{"formula": "GaBNP", "sg": "P3m1, #156", "xc": "r2SCANh", "calculated smallest direct gap [eV]": 1.350}
{"formula": "ZnMgO₂", "sg": "R3m, #160", "xc": "DD-RSH-CAM", "calculated smallest direct gap [eV]": 5.008, "observed": "ZnMgO2 (alloy, P63mc): band gap 4.5 eV (film)"}
{"formula": "Al₂B₃N₅", "sg": "R3m, #160", "case": "-2.25% (0001) biaxial strain, out-of-plane dimension fixed", "xc": "DFT-PBEsol", "calculated smallest direct gap [eV]": 3.234}
{"formula": "Zn₄MgO₅", "sg": "I4̄m2, #119", "xc": "DFT-HSE06", "calculated smallest direct gap [eV]": 2.791, "observed": "Zn0.8Mg0.2O (alloy, Fm-3m): smallest direct gap 4.73 eV (film, abstract says band gap)"}
{"formula": "ilmenite-type ZnGeO3", "sg": "R-3", "case": "+3% biaxial strain in the (11-20) plane", "xc": "DFT-HSE06", "calculated smallest direct gap [eV]": 4.208}
{"formula": "YLaO₃", "sg": "P2₁/m, #11", "xc": "evGW0@r2SCAN", "calculated smallest direct gap [eV]": 4.078}
{"formula": "NbZnLaCaO₆", "sg": "P1, #1", "xc": "HISS+SOC", "calculated smallest direct gap [eV]": 5.881}
{"formula": "ZnNaAs", "sg": "P4/nmm, #129", "xc": "DFT (LDA)", "calculated smallest direct gap [eV]": 0.311}
{"formula": "Sc3GaN4", "sg": "I4/mmm", "case": "at 2.5 GPa", "xc": "DFT-PBEsol", "calculated smallest direct gap [eV]": 0.445}
{"formula": "spinel Ga₂ZnO₄", "xc": "DFT-PBEsol", "calculated smallest direct gap [eV]": 2.696}
{"formula": "ZnMgGe₂As₄", "sg": "I4̄, #82", "xc": "rev-vdW-DF2", "calculated smallest direct gap [eV]": 0.157}
{"formula": "Sr6Ca2N4Se", "sg": "R3m", "case": "+1.6% biaxial strain in the (0001) plane", "xc": "SCAN+rVV10", "calculated smallest direct gap [eV]": 0.558}
{"formula": "CuHg2GaTe3S", "sg": "Cm", "case": "+2.4% biaxial strain in the (001) plane", "xc": "DFT-HSE06", "calculated smallest direct gap [eV]": 0.701, "energy relative to the unstrained cell [meV/atom]": 5.155, "mean in-plane stress, positive in tension [GPa]": 1.172}
{"formula": "Zn₂CdSeTe₂", "sg": "P2, #3", "case": "uniaxial [010] strain of +2.4%, laterally clamped", "xc": "DFT-HSE06", "calculated smallest direct gap [eV]": 1.051, "energy relative to the unstrained cell [meV/atom]": 4.231, "uniaxial stress, positive in tension [GPa]": 2.146}
{"formula": "Zn₃CdTe₄", "sg": "P4̄m2, #115", "case": "(001) biaxial strain, ε = -0.8%", "xc": "DFT-HSE06", "calculated smallest direct gap [eV]": 1.996}
{"formula": "SnGe₅Si₂", "sg": "Cmm2, #35", "xc": "DFT-r2SCAN", "calculated smallest direct gap [eV]": 0.258}
{"formula": "Ga2Sc2AlN5", "sg": "R3m", "case": "at 12 GPa", "xc": "DD-r2SCANH", "calculated smallest direct gap [eV]": 2.665}
{"formula": "MgZnSeS", "sg": "I41md", "xc": "rSCAN", "calculated smallest direct gap [eV]": 1.463}
{"formula": "ZnMg₂O₃", "sg": "I4/mmm, #139", "case": "uniaxial [001] strain of +1.6%, laterally clamped", "xc": "HSEsol", "calculated smallest direct gap [eV]": 4.915}
{"formula": "AlInSc₅N₇", "sg": "R3m, #160", "xc": "HISS", "calculated smallest direct gap [eV]": 3.145}
{"formula": "Al₂CF₂", "sg": "P3̄m1, #164", "xc": "DFT-r2SCAN", "calculated smallest direct gap [eV]": 1.500}
{"formula": "Sn₂Ge₃S₂Se₃", "sg": "R3m, #160", "case": "-1.5% axial strain in the [0001] direction", "xc": "HSEsol", "calculated smallest direct gap [eV]": 0.401}
{"formula": "In5AlN6", "sg": "P3m1", "xc": "M06", "calculated smallest direct gap [eV]": 1.542}
{"formula": "HgCu₂SiSTe₂Se", "sg": "Cm, #8", "case": "applied [001]–[010] shear of +1.2%", "xc": "HISS", "calculated smallest direct gap [eV]": 1.342, "energy relative to the unstrained cell [meV/atom]": 0.322, "shear stress [GPa]": 0.353}